First-principles data

crystal; space group; system; experimental value; method; volume [Å³ per atom]
monoclinic zirconium dioxide; P21/c, monoclinic; -; volume = 11.74 Å³/atom (diffraction); PBE; 12.0
indium(III) nitride (InN); -; under 1.5 GPa; InN (P63mc) at ambient pressure: volume = 15.39 Å³/atom (diffraction); TPSS; 15.8
Al1 Ge1 H1 Sr1; P3m1, trigonal; +2% isotropic strain within the (0001) plane; -; PBE; 20.3
C2 Mo1 Si1; R3m, rhombohedral; -; -; PBEsol; 11.5